When the (110) surface plane of B1 AlN (15.7 Å film) is calculated with LAK (remark: doubtful: it includes the strain energy of another functional's geometry), the E_surf is 3.43 J m⁻².
We ran r²SCAN+D4 on the (112̄0) surface plane of rhombohedral Li₄CaMgSi₂ (R3m) (4.5 Å film) and found that its theoretical direct gap Eg,dir is 0.326 eV.
When trigonal NbWS₂Se₂ (P3m1) is calculated with PBE+D3(BJ) (remark: doubtful), the near-Fermi-level density of states (DOS, window half-width ≈ 0.4 eV) is 0.384 states/eV per atom.
We ran LDA on the (110) surface plane of tetragonal Ti₄CN₃ (P4/mmm) (6.4 Å film) (remark: doubtful: it includes the strain energy of another functional's geometry) and found that its E_surf is 1.89 J m⁻².
When hexagonal ZrTiInC (P6̄m2) is calculated with PET-OMat-S (machine-learned potential), the G_VRH is 75.85 GPa, the VRH Young's modulus is 185.7 GPa, the elastic constant C11 is 228.0 GPa, the elastic constant C12 is 64.67 GPa, the elastic constant C13 is 50.77 GPa and the elastic constant C33 is 221.2 GPa.
We ran SevenNet-0 (machine-learned potential) on a neutral F vacancy (next to 3 Li and 3 Na) in Na2LiF3 (P-3m1) (24-atom cell, from the pure elements) and found that its formation enthalpy is 5.55 eV.
We ran Buckingham (force field) on the (110) surface plane of rutile (TiO₂) (12.9 Å film) and found that its E_surf is 1.77 J m⁻². Experimentally, TiO2 (rutile, P42/mnm) has a mean surface energy of 2.2 J/m² (calorimetry).
When a two-dimensional structure of 2H-WS₂ (P6₃/mmc) (2 layers) is calculated with HSE06@PBE, the electron affinity is 3.59 eV. Experimentally, WS2 (R3m) has an electron affinity of 3.62 eV (film, 1 layer, inverse photoemission with UPS).
We ran GGA-PBE on a two-dimensional structure of orthorhombic Ge₂SSe (Pmc2₁) (1 layer) and found that its theoretical direct gap Eg,dir is 1.380 eV. In the lab, bulk Ge2SSe (alloy, Pnma) shows a smallest direct gap of 1.38 eV (polarised absorption and photoreflectance).
We ran MACE-MPA-0 (machine-learned potential) on a Sr-on-Eu substitution (Sr_Eu) in cubic EuB₆ (Pm3̄m) (1 in 4) and found that its substitution energy is 0.22 eV.
We ran GGA-PBEsol on hexagonal ZrN (P6₃/mmc) and found that its near-Fermi-level density of states (DOS, window half-width ≈ 0.2 eV) is 0.263 states/eV per atom.
We ran PET-OMat-S (machine-learned potential) on Nb (Im-3m) and found that its volume per atom is 18.3 Å3/atom. Measurements on it find a volume of 17.98 Å³/atom (diffraction).
When tetragonal TiWTe₈ (P422) is calculated with GGA-PBEsol (remark: doubtful), the elastic constant C44 is 9.78 GPa, the ν_VRH is 0.274, the aggregate compressional wave velocity VP is 3.073 km/s, the transverse acoustic velocity vT in polycrystalline form is 1.716 km/s and the Debye temperature from elastic constants is 187.2 K.
When alpha-cristobalite SiO₂ (P4₁2₁2) is calculated with GGA-PBEsol, the elastic constant C44 is 70.58 GPa. Measurements on it find a C44 of 67.2 GPa (single crystal, Brillouin scattering).
We ran r²SCAN on tetragonal GeSc₂Te₄ (I4̄m2) and found that its unit-cell parameter a is 5.911 angstrom and its c-axis lattice parameter is 11.71 angstrom.
When a Te-on-P substitution (Te_P) in trigonal Al₂PAs (P3m1) (under +1.2% of biaxial strain in the (0001) plane, 1 in 9) is calculated with LAK (remark: doubtful: it includes the strain energy of another functional's geometry), the substitution energy is 2.11 eV.
We ran r²SCAN on orthorhombic BaCl₂ (Pnma) and found that its total (electronic + ionic) dielectric constant is 9.8. In the lab, it shows a static permittivity of 11.4 (298 K, at 60 MHz).
We ran GGA-PBE on the (10-10) surface of wurtzite CdSe (P63mc) (14.9 Å film) (remark: doubtful: it includes the strain energy of another functional's geometry) and found that its E_surf is 0.23 J m⁻².
We ran PBE+D3(BJ) on a two-dimensional structure of trigonal HfNb₃S₈ (P3̄m1) (2 layers) and found that its near-Fermi-level density of states (DOS, window half-width ≈ 0.2 eV) is 0.449 states/eV per atom.
We ran HSE06@PBE on a two-dimensional structure of β-GaSe (1 layer) and found that its theoretical direct gap Eg,dir is 2.962 eV. In the lab, bulk GaSe (P63/mmc) shows a smallest direct gap of 1.97 eV (powder, diffuse reflectance).
We ran GGA-PBEsol on the (010) surface plane of monoclinic In₂Hf₂O₇ (C2/m) (4.5 Å film) and found that its theoretical direct gap Eg,dir is 2.559 eV.
We ran GGA-PBEsol on orthorhombic In₂Al₃As₅ (Imm2) and found that its theoretical maximum gap around the Fermi energy is 0.863 eV and its theoretical HOMO-LUMO energy gap ΔEHL is 0.863 eV.
When cubic BaCaRu₂O₆ (Fm3̄m) is calculated with PW91, the near-Fermi-level density of states (DOS, window half-width ≈ 0.4 eV) is 0.654 states/eV per atom.
When a neutral O monovacancy (V_O) (next to 2 Ge and 1 Si) in tetragonal GeSiO₄ (P4̄2₁m) (24-atom cell, from the pure elements) is calculated with PW91 (remark: doubtful: it includes the strain energy of another functional's geometry), the formation enthalpy is 4.28 eV.
We ran GGA-PBEsol on CdCuGeO4 (Pmc21) and found that its E_form is -1.19 eV/atom.
We ran r²SCAN on the (10-10) surface of hcp Cu (P63/mmc) (8.7 Å film) and found that its workfunction is 4.63 eV. When Cu (Fm-3m) is measured, the work function is 4.4 eV (clean surface).
When the (001) surface plane of monoclinic TaNbW₂ (C2/c) (9.2 Å film) is calculated with GGA-PBE, the average nearest-neighbor distance ⟨dNN⟩ is 2.712 angstrom, the distance between the top and bottom atomic planes of the slab is 6.918 angstrom and the shortest interatomic distance d_min is 2.672 angstrom.
When the (001) surface of HfMo2Si6 (C222) (19.5 Å film) is calculated with rev-vdW-DF2 (remark: doubtful: it includes the strain energy of another functional's geometry), the E_surf is 2.29 J m⁻².
When the (101̄0) surface plane of wurtzite AlAs (P6₃mc) (3.5 Å film) is calculated with HSE03, the electron affinity is 3.01 eV. Measurements on AlAs (F-43m) find an electron affinity of 3.5 eV (approximate value).
When a neutral Ge monovacancy (V_Ge) (next to 1 Si and 3 Sn) in rhombohedral SnSiGe₂ (R3m) (28-atom cell, from the pure elements) is calculated with GGA-PBE (remark: doubtful: it includes the strain energy of another functional's geometry), the formation enthalpy is 0.70 eV.
We ran LDA on neutral interstitial Al (Alᵢ) in trigonal Ga₂AlP₂As (P3m1) (24-atom cell, from the pure elements) (remark: doubtful: it includes the strain energy of another functional's geometry) and found that its formation enthalpy is 3.31 eV.
We ran GGA-PBEsol on a Ti-on-Mo substitution (Ti_Mo) in tetragonal MoRu₂Co (P4/mmm) (25% Ti) and found that its near-Fermi-level density of states (DOS, window half-width ≈ 0.4 eV) is 0.938 states/eV per atom.